Computed values

Q: What does GGA-PBE give for trigonal ordered Ta₀.₅Nb₀.₅S₀.₅Se₁.₅ (space group P3m1) (remark: doubtful)?
A: The density of states within about 0.4 eV of the Fermi level is 0.673 states/eV per atom.

Q: What does PBE0@PBE give for rhombohedral potassium yttrium tetrafluoride (space group R3̄m)?
A: The calculated widest gap near the Fermi level is 10.02 eV and the calculated gap between filled and empty levels is 10.02 eV.

Q: What does r2SCAN meta-GGA give for a (100) slab of orthorhombic ordered Ga₀.₈Al₀.₂As (space group Imm2) (4.0 Å thick film)?
A: The ionization energy is 5.56 eV.

Q: What does PET-MAD-S 1.6 (machine-learned potential) give for Hf_Zr (q = 0) in orthorhombic ordered Hf₀.₂₅Zr₀.₂₅Ti₀.₅N (space group Pmmm) (supercell size: 32 atoms, reference: pure elements)?
A: The defect formation energy is -0.07 eV.

Task: estimate the MACE-MPA-0 (machine-learned potential) result for O substituting for P (next to 3 Al and 1 Ga) in GaAlP2 (space group P3m1) (1 in 18).
Answer: substitution energy -2.25 eV

Q: What does r2SCAN meta-GGA give for orthorhombic NiCoSi₂ (space group Pmc2₁)?
A: The density of states within about 0.2 eV of the Fermi level is 0.318 states/eV per atom.

Task: estimate the WC result for the (110) surface of TiFe (space group Pm-3m) (16.5 Å film).
Answer: calculated band gap 0.00 eV
Experiment gives bulk TiFe (CsCl type, Pm-3m) a band gap of 0 eV (a metal, no gap).

Q: What does optB88-vdW give for a (110) slab of β-platinum(II) iodide (10.3 Å thick film)?
A: The ionization energy is 5.56 eV.

Task: estimate the vdW-DF2 result for the (100) surface of beta-Ga2O3 (space group C2/m) (11.9 Å film).
Answer: electron affinity 5.29 eV
In the lab, it shows an electron affinity of 4 eV (single crystal, (100) face, photoemission spectroscopy).

Task: estimate the GGA-PBE result for a (112̄0) slab of wurtzite indium antimonide (9.4 Å thick film).
Answer: electron affinity 3.81 eV
As measured, InSb (F-43m) has an electron affinity of 4.59 eV (300 K).

Q: What does GGA-PBEsol give for a (001) slab of monoclinic Al₂CuTi₃ (space group P2/m) (20.4 Å thick film)?
A: The net moment is 0.13 μB/atom.

Task: estimate the GGA-PBE result for v_N (q = 0) in CuAu-ordered Ga₀.₅Al₀.₅N (cell size N_atoms = 32).
Answer: net spin moment of the cell 0.969 μB and largest spin moment on one atom 0.137 μB

Q: What does GGA-PBEsol give for trigonal ordered In₀.₅Ga₀.₅Sb (space group P3m1)?
A: The lattice constant a is 4.443 Å, the lattice constant c is 7.339 Å, the density is 5.667 g/cm³, the mean distance to the nearest neighbour is 2.694 Å and the shortest distance between two atoms is 2.655 Å.

Task: estimate the r2SCAN+SOC result for Sb_Mg in trigonal HfIn₂MgO₆ (space group P3̄m1) (sublattice concentration 1/4) (remark: doubtful: it includes the strain energy of another functional's geometry).
Answer: substitution energy 3.98 eV

Task: estimate the GGA-PBE result for orthorhombic yttrium monosulfide (space group Immm).
Answer: density of states within about 0.4 eV of the Fermi level 0.416 states/eV per atom

Task: estimate the DFT-LDA result for a (110) slab of B2 nickel monoaluminide (6.1 Å thick film).
Answer: density of states within about 0.2 eV of the Fermi level 0.501 states/eV per atom

Q: What does r2SCAN meta-GGA give for a (010) slab of orthorhombic TiNb₃O₈ (space group Cmmm) (3.5 Å thick film)?
A: The density of states within about 0.2 eV of the Fermi level is 0.548 states/eV per atom.

Q: What does SevenNet-l3i5 (machine-learned potential) give for a (001) slab of cubic tin telluride (18.9 Å thick film)?
A: The surface energy is 0.15 J/m2.

Task: estimate the HSE06 hybrid DFT result for rhombohedral GeBiSbTe₄ (space group R3m) (remark: doubtful: the step to a band edge, which was taken from another method's bands, may not hold here).
Answer: calculated smallest direct gap 0.374 eV
In the lab, GeBiSbTe4 (trigonal, R-3m) shows a band gap of 0.2 eV.

Task: estimate the HSE06@PBE result for WZ indium phosphide.
Answer: calculated band gap 1.13 eV
In the lab, InP (P63mc) shows a band gap of 1.42 eV (nanostructure, 300 K, photoluminescence).

Task: estimate the DFT-LDA result for trigonal Nb₂SrBa₃O₉ (space group P3̄m1) (remark: doubtful: it includes the strain energy of another functional's geometry).
Answer: energy of formation -3.26 eV/atom

Task: estimate the PBE+D4 result for Cl_O (next to 4 Be) in orthorhombic CuBe₃O₄ (space group Amm2) (sublattice concentration 1/16) (remark: doubtful: it includes the strain energy of another functional's geometry).
Answer: substitution energy 1.83 eV

Q: What does GGA-PBEsol give for orthorhombic ordered WGe₀.₅Si₁.₅ (space group Amm2)?
A: The volume is 13.8 Å³/atom.

Q: What does GGA-PBEsol give for Cd4SO3 (space group Pm-3m)?
A: The density is 7.511 g/cm³, the mean distance to the nearest neighbour is 2.446 Å, the lattice constant a is 4.893 Å, the mean distance from O to its 6 nearest neighbours is 2.446 Å and the mean distance from S to its 6 nearest neighbours is 2.446 Å.

Q: What does GGA-PBEsol give for v_Se (q = 0) in trigonal Cd₃SSeTe (space group P3m1) (biaxial ε_∥ = -1.5%, (0001) plane in the ordered lattice's basis, cell size 24 atoms)?
A: The calculated widest gap near the Fermi level is 0.326 eV and the calculated gap between filled and empty levels is 0.326 eV.

Q: What does PBE+rVV10L give for a two-dimensional (2D) nanosheet of monoclinic ReWSe₄ (space group Cm) (2 ML)?
A: The work function is 4.15 eV.

Task: estimate the PET-OMat-S (machine-learned potential) result for the (110) surface of Ti2HgSn (space group Pmmm) (9.7 Å film).
Answer: surface energy 0.94 J/m2

Q: What does GGA-PBE give for Al3InO6 (space group Pc)?
A: The density is 5.121 g/cm³, the mean distance to the nearest neighbour is 1.916 Å, the lattice constant a is 5.003 Å, the lattice constant b is 5.149 Å, the lattice constant c is 8.857 Å and the β of the conventional cell is 124.0 °.

Q: What does GGA-PBE give for Si_Al (next to 6 Al and 6 Ta) in tetragonal Al₅Ta₃ (space group P4/mmm) (sublattice concentration 1/20)?
A: The lattice constant a is 3.973 Å, the lattice constant c is 8.284 Å, the mean distance from the doped site to its 12 nearest neighbours is 2.836 Å and the change in volume per atom is -0.534 %.

Q: What does r2SCAN meta-GGA give for a (010) slab of monoclinic AlIn₂P₂As (space group Cm) (4.1 Å thick film)?
A: The mean distance to the nearest neighbour is 2.387 Å, the distance between the film's outermost nuclei is 2.726 Å and the shortest distance between two atoms is 2.287 Å.

Task: estimate the GGA-PBEsol result for P_C in hexagonal Y₂Ca₂CAs₂ (space group P6̄m2) (sublattice concentration 1/4) (remark: doubtful).
Answer: density of states within about 0.4 eV of the Fermi level 0.241 states/eV per atom

Task: estimate the PBE0@PBE result for a (0001) slab of corundum-type indium oxide (9.7 Å thick film).
Answer: calculated band gap 3.52 eV
Experiment gives bulk In2O3 (corundum type, R-3c) a band gap of 3.0 eV (approximate).